DFT results

GaInLi2SSe3 in P1, #1
functional: r²SCAN
volume: 24 Å³ per atom

Ti8NiHg3 in P4/mmm
functional: r²SCAN
volume: 17 Å³ per atom

OsBa3Sb2O6 in P-3m1, #164
functional: r²SCAN
volume: 17 Å³ per atom

AlAg2NaCl6 in Fm-3m, #225
functional: PBEsol
volume: 23 Å³ per atom

Al2PtHf6 in P-62m, #189, uniaxially strained by -0.8% along [1-100]
functional: SevenNet-l3i5 (machine-learned potential)
volume: 20 Å³ per atom

L10 FePt in P4/mmm
functional: r²SCAN
volume: 14 Å³ per atom
measured: volume = 13.70 Å³/atom (diffraction)

KScBi2O6 in R3, R3 order with 100% unlike pairs
functional: PBEsol
volume: 15 Å³ per atom

SnBi2CaO6 in R3, #146
functional: PBEsol
volume: 15 Å³ per atom

β-O in R-3m, -2% biaxial strain in the (0001) plane
functional: SevenNet-0+D3(BJ) (machine-learned potential)
remark: doubtful: it relaxed to a cell whose proportions differ from the given one's by over 8%
volume: 19 Å³ per atom

D019 InTi3 in P63/mmc, #194
functional: MACE-MPA-0 (machine-learned potential)
volume: 18 Å³ per atom

CsO2Cl in Cmcm, #63, +1.5% equibiaxial strain in (100)
functional: r²SCAN
volume: 23 Å³ per atom

Ni3Au2CuSn2 in Pm, -1.2% uniaxial strain along [100]
functional: PBEsol
volume: 15 Å³ per atom

Ni2TiPdGe2 in P-6m2, #187
functional: HSE06
volume: 14 Å³ per atom

C10H8 in P21/c, at 1.5 GPa
functional: r²SCAN+D3(BJ)
volume: 8 Å³ per atom
measured: C10H8 (P21/c) at ambient pressure: volume = 10.22 Å³/atom (173 K, diffraction)

Bi2Sc2Sb2Te9 in Cm, #8, under an applied pressure of 2 GPa
functional: PET-MAD-S 1.6+D3(BJ) (machine-learned potential)
volume: 31 Å³ per atom

ordered In0.875Al0.125Sb in Amm2, #38, uniaxially strained by -2% along [010]
functional: PBEsol
volume: 34 Å³ per atom